Experiment gives CaC2 (P-1) a volume of 16.32 Å³/atom (diffraction).
Q: What does r2SCAN give for CaC2 (R-3m)?
A: The mean atomic volume is 14.0 Å3/atom.

Q: What does r2SCAN+rVV10 give for Ge2TeS6 (C2)?
A: The mean atomic volume is 26.8 Å3/atom.

Task: estimate the r2SCAN+U result for FePdF4 (P-3).
Answer: mean atomic volume 12.4 Å3/atom

Q: What does r2SCAN+rVV10 give for PbSnSe3 (Pnma)?
A: The mean atomic volume is 26.4 Å3/atom.

Q: What does r2SCAN give for Li7Fe4Co4As8 (Pmm2)?
A: The mean atomic volume is 15.8 Å3/atom.

Task: estimate the HSEsol result for Ba2SbI (R-3m).
Answer: mean atomic volume 44.5 Å3/atom

Task: estimate the r2SCAN result for ScIn3O6 (R-3).
Answer: mean atomic volume 12.5 Å3/atom

Q: What does r2SCAN+rVV10 give for AlTaWO7 (P-1)?
A: The mean atomic volume is 12.4 Å3/atom.

Q: What does r2SCAN+rVV10 give for Fe2Ni2PdAs4 (Pmn21)?
A: The mean atomic volume is 14.2 Å3/atom.

Task: estimate the r2SCAN+rVV10 result for PtIn2Se5 (P-1).
Answer: mean atomic volume 24.6 Å3/atom

Q: What does r2SCAN give for GeN (C2/m)?
A: The mean atomic volume is 13.7 Å3/atom.

Q: What does r2SCAN+U give for BaPbCr2O5 (P4/mmm)?
A: The mean atomic volume is 13.7 Å3/atom.

Task: estimate the r2SCAN result for NiAl2 (Fm-3m).
Answer: mean atomic volume 14.9 Å3/atom

Q: What does r2SCAN give for CoGaB (C2/c)?
A: The mean atomic volume is 10.6 Å3/atom.

In the lab, Ti2O3 (R-3c) shows a volume of 10.44 Å³/atom (diffraction).
Q: What does r2SCAN give for Ti2O3 (Im-3m)?
A: The mean atomic volume is 11.0 Å3/atom.

Task: estimate the r2SCAN result for ScFeC (P42/mmc).
Answer: mean atomic volume 13.5 Å3/atom

Task: estimate the r2SCAN+rVV10 result for Hf(CO3)2 (P21/c).
Answer: mean atomic volume 12.0 Å3/atom

Task: estimate the r2SCAN+U+rVV10 result for CsMo2Br7 (I41/amd).
Answer: mean atomic volume 30.5 Å3/atom

Task: estimate the r2SCAN result for Ca3RuInP4 (Pmn21).
Answer: mean atomic volume 22.7 Å3/atom

Task: estimate the PBE0 result for LiLuHf3Si4O16 (P1).
Answer: mean atomic volume 10.8 Å3/atom

Task: estimate the r2SCAN result for Fe4Ni2Pt (I4/mmm).
Answer: mean atomic volume 12.2 Å3/atom

Q: What does r2SCAN give for Mg2Os2O7 (I4122)?
A: The mean atomic volume is 11.3 Å3/atom.

Task: estimate the r2SCAN result for SrZnGa2S5 (R-3c).
Answer: mean atomic volume 22.7 Å3/atom

Q: What does r2SCAN+rVV10 give for CuPCl (C2/m)?
A: The mean atomic volume is 21.5 Å3/atom.

Q: What does r2SCAN give for SrYSnSb3 (P21/m)?
A: The mean atomic volume is 34.1 Å3/atom.

Task: estimate the r2SCAN result for TiMnAs (P-62m).
Answer: mean atomic volume 14.7 Å3/atom

Task: estimate the r2SCAN+rVV10 result for Ga3Bi5 (C2/m).
Answer: mean atomic volume 29.5 Å3/atom

Q: What does r2SCAN give for Rh3Ir2O7 (P3)?
A: The mean atomic volume is 11.2 Å3/atom.

Q: What does r2SCAN+rVV10 give for Sn2WO7 (P21/c)?
A: The mean atomic volume is 11.8 Å3/atom.

Task: estimate the r2SCAN result for NbGa3B2 (Pmm2).
Answer: mean atomic volume 14.6 Å3/atom

Q: What does PBEsol give for Co2FeAl (Fm-3m)?
A: The mean atomic volume is 11.1 Å3/atom.

Task: estimate the r2SCAN+rVV10 result for MnRh3Sb4 (P21/c).
Answer: mean atomic volume 19.4 Å3/atom